First-principles data

According to PET-OMAD-S+D3(BJ) (machine-learned potential), monoclinic indium(II) selenide (remark: doubtful: it relaxed to a cell whose proportions differ from the given one's by over 8%) has a volume of 23.8 Å³/atom.
According to MACE-MPA-0+D3(BJ) (machine-learned potential), TiGeO4 (F-43m, No. 216) has a volume of 22.9 Å³/atom.
According to DFT-LDA, CuSn (R-3m, No. 166) (constrained to the AlCu lattice) has a density of states within about 0.2 eV of the Fermi level of 0.273 states/eV per atom.
According to hybrid DFT (HSE06), VWO4 (P2/m, No. 10) has a magnetic moment of 0.00 μB/atom.
At the EAM (force field) level, B2 nickel monoaluminide ((001) in-plane biaxial strain of -1.5%) shows an energy relative to the unstrained cell of 1.871 meV/atom and a mean in-plane stress, positive in tension of -1.752 GPa.
According to SevenNet-0 (machine-learned potential), Sn2GeSi4 (R3m, No. 160) ((0001) in-plane biaxial strain of +0.5%) has a volume of 24.5 Å³/atom.
At the DFT (PBE) level, aluminium nitride ((10-10) in-plane biaxial strain of -0.8%) shows an electron effective mass of 0.30 m_e.
At the DFT (PBEsol) level, Cu3Co (Cmmm, No. 65) ((001) in-plane biaxial strain of +3%) shows a largest spin moment on one atom of 1.393 μB, an energy relative to the unstrained cell of 19.36 meV/atom and a mean in-plane stress, positive in tension of 9.182 GPa.
At the rev-vdW-DF2 level, WVZr (Imma, No. 74) ((001) in-plane biaxial strain of -0.5%) shows a volume of 17.3 Å³/atom.
According to DFT (PBEsol), TiWMoAl (F-43m) has a volume of 15.3 Å³/atom.
At the PET-OMAD-S (machine-learned potential) level, Hg6SSe5 (Cm, No. 8) shows a formation energy of -0.20 eV/atom.
According to DFT (r2SCAN), L10 NiCo has an elastic constant C12 of 63.94 GPa, an elastic constant C13 of 156.7 GPa, an elastic constant C33 of 346.7 GPa, an elastic constant C44 of 145.8 GPa, a largest spin moment on one atom of 1.937 μB and a Poisson's ratio (Hill average) of 0.319. Measurements on NiCo (Fm-3m) find an ordered moment of 1.8 μB (for Co, neutron diffraction).
At the PBE+U level, thallium pyrovanadate (P-3m1, No. 164) shows a lattice constant a of 6.092 Å and a lattice constant c of 7.941 Å. As measured, it has a = 5.939, c = 7.732 Å (293 K, diffraction).
At the DFT (PBEsol) level, GaIn3Te2Se2 (C2, No. 5) ((010) in-plane biaxial strain of +2.25%) shows a calculated band gap of 0.00 eV.
At the DFT (PBEsol) level, Hg2SSe (P3m1) (+1.2% biaxial strain in the (0001) plane) shows a lattice constant a of 4.305 Å, a lattice constant c of 6.887 Å, a density of 7.694 g/cm³, a mean distance to the nearest neighbour of 2.592 Å, a shortest distance from Hg to its first shell of neighbours of 2.565 Å and a longest distance from Hg to its first shell of neighbours of 2.680 Å.
At the DFT (PBEsol) level, a two-dimensional (2D) nanosheet of BiSbSeTe2 (remark: without LO-TO splitting) shows a highest zone-center phonon of 178 cm-1.
According to r2SCAN+rVV10, ScInS3 (P6_3/mmc, No. 194) has a hole mass (harmonic mean over directions) of 0.332 m_e.
At the rigid-ion Morse (force field) level, TiZrBa2O6 (Pmm2, No. 25) (at 6 gigapascals) (remark: doubtful) shows a volume of 13.4 Å³/atom.
At the SCAN level, Bi (Im-3m) shows a density of states within about 0.2 eV of the Fermi level of 0.621 states/eV per atom and a mean Fermi velocity of 14.06 10⁵ m/s.
According to DFT (r2SCAN), AuBSi (P6_3/mmc, No. 194) has a density of states within about 0.2 eV of the Fermi level of 0.143 states/eV per atom.
According to DFT (PBEsol), HfZrO3S (Pmm2) has an electron effective mass of 0.62 m_e.
At the WC level, a sheet of Ge2SSe shows a calculated band gap of 0.81 eV.
At the Tersoff (force field) level, Si3Ge5 (Pmm2, No. 25) shows a volume of 21.6 Å³/atom.
According to DFT (PBE), Ti3HfSi4 (Pm, No. 6) (shear strain of +2.25% between the [100] and [010] directions) has a density of states within about 0.4 eV of the Fermi level of 0.392 states/eV per atom.
According to PET-OMAD-S (machine-learned potential), In2AlAs2Sb (Imm2) has a lowest optical phonon at the zone centre (negative if imaginary) of 48.03 cm⁻¹.
According to SevenNet-0 (machine-learned potential), HfTiCrN3 (P3m1, No. 156) ((0001) in-plane biaxial strain of -2%) has a volume of 10.2 Å³/atom.
At the DFT (PBEsol) level, Ti2S3O (Amm2) (-1.6% uniaxial strain along [010]) shows a density of states at the Fermi level of 0.071 states/eV per atom, an energy relative to the unstrained cell of 2.768 meV/atom and a uniaxial stress, positive in tension of -3.344 GPa.
According to PET-OMAD-S (machine-learned potential), HfW (Pm-3m) (+1.6% biaxial strain in the (110) plane) has a lowest optical phonon at the zone centre (negative if imaginary) of 157.6 cm⁻¹.
According to DFT-LDA, TaWHf2O8 (Cmmm, No. 65) ((001) in-plane biaxial strain of -2%) has a calculated band gap of 0.00 eV.
According to PBE+D3(BJ)+SOC, Se (P3121) (+2.4% biaxial strain in the (0001) plane) has a calculated band gap of 0.57 eV. In experiments on unstrained Se (P3121), the band gap is 1.8 eV (298 K).
According to DFT-LDA, HfSSe (P3m1, No. 156) has a volume of 22.0 Å³/atom.
At the DFT-LDA level, Fe2Co3Ni (P3m1) shows a calculated band gap of 0.00 eV.